Computed values

InNiCu₂ (F-43m, No. 216) by DFT (r2SCAN) → density of states within about 0.2 eV of the Fermi level 0.402 states/eV per atom, mean Fermi velocity 8.587 10⁵ m/s
Te₂V₂O₉ (Fdd2, No. 43) by MACE-MPA-0 (machine-learned potential) → volume 13.9 Å³/atom [experiment: volume 13.21 Å³/atom (diffraction)]
ZnHgPb₆Te₈ (P2/m, No. 10) by DFT-PBE → formation energy -0.32 eV/atom
AgCaO₂ (Cmme, No. 67), -1.2% uniaxial strain parallel to [001] by DFT-PBEsol → lattice constant a 6.853 Å, lattice constant b 9.059 Å, lattice constant c 3.353 Å, density 5.742 g/cm³, mean distance to the nearest neighbour 2.191 Å, shortest distance from Ag to its first shell of neighbours 2.092 Å
Co₆WTa (P4/mmm, No. 123) by vdW-DF-cx → density of states within about 0.2 eV of the Fermi level 0.930 states/eV per atom
Al₄SbAs₃ (Pmm2, No. 25) by DFT (r2SCAN) → bulk modulus 70 GPa
ScAsSe₂Te, freestanding sheet by DFT (LDA) (remark: doubtful) → electron affinity 5.16 eV
NbPCl (P-6m2), at 1.5 GPa by PBE+D3(BJ) → volume 17.9 Å³/atom
Sn₃Si₂ (R3m, No. 160) by DFT-PBEsol → density 4.816 g/cm³, mean distance to the nearest neighbour 2.568 Å, lattice constant a 4.312 Å, lattice constant c 52.96 Å, mean distance from the Sn site to its 4 nearest neighbours 2.684 Å
GeSiC2 (P-6m2) by PBE0@PBE → theoretical smallest direct gap 2.965 eV
AuAg2In (P3m1), +1.2% biaxial strain in the (11-20) plane by DFT-PBE → lattice constant a 3.098 Å, lattice constant c 9.543 Å, density 11.24 g/cm³, mean distance to the nearest neighbour 2.929 Å, shortest distance from In to its first shell of neighbours 3.000 Å, longest distance from In to its first shell of neighbours 3.098 Å
CuAu-ordered AlGaN₂, -3% uniaxial strain parallel to [001] by DFT-PBE → energy relative to the unstrained cell 5.103 meV/atom, uniaxial stress, positive in tension -4.606 GPa
Pb3TiZr2O9 (Cmmm), at 6 GPa by r2SCAN+rVV10 → electron effective mass 0.81 m_e
4H-zinc sulfide (P6₃mc, No. 186), biaxial ε_∥ = +1.5%, (0001) plane by PET-OMat-S+D3(BJ) (machine-learned potential) → volume 19.9 Å³/atom [experiment: unstrained ZnS (4-layer polytype, P63mc): volume 19.81 Å³/atom (diffraction)]
TlMnNi₂ (Fm-3m, No. 225) by DFT-PBE → elastic constant C12 122.7 GPa, elastic constant C44 60.99 GPa, largest spin moment on one atom 3.660 μB, Poisson's ratio (Hill average) 0.407
MoAl2 (I41/amd), at 6 GPa by DFT-PBE → lattice constant a 3.847 Å, lattice constant c 23.76 Å, density 5.662 g/cm³, mean distance to the nearest neighbour 2.615 Å, shortest distance from Al to its first shell of neighbours 2.610 Å, longest distance from Al to its first shell of neighbours 2.847 Å